| formula | space group | system | lab value | theory | remark | result |
|---|---|---|---|---|---|---|
| In4P3As | R-3m | (10-10)-plane biaxial strain: -2.4% | - | PBEsol | - | theoretical bandgap energy 0.00 eV |
| Ta2W3CN4 | Cm | - | - | r2SCAN+rVV10 | doubtful: it includes the strain energy of another functional's geometry | formation energy -0.75 eV/atom |
| Sr2PbRuO6 | I4/m | - | - | PBE | - | average volume per atom 14.5 Å^3/atom |
| 1T''-NbTe2 | - | (001)-plane biaxial strain: +1.6% | unstrained NbTe2 (C2/m): band gap 0 eV (a metal, no gap) | r2SCAN+rVV10 | - | theoretical bandgap energy 0.00 eV |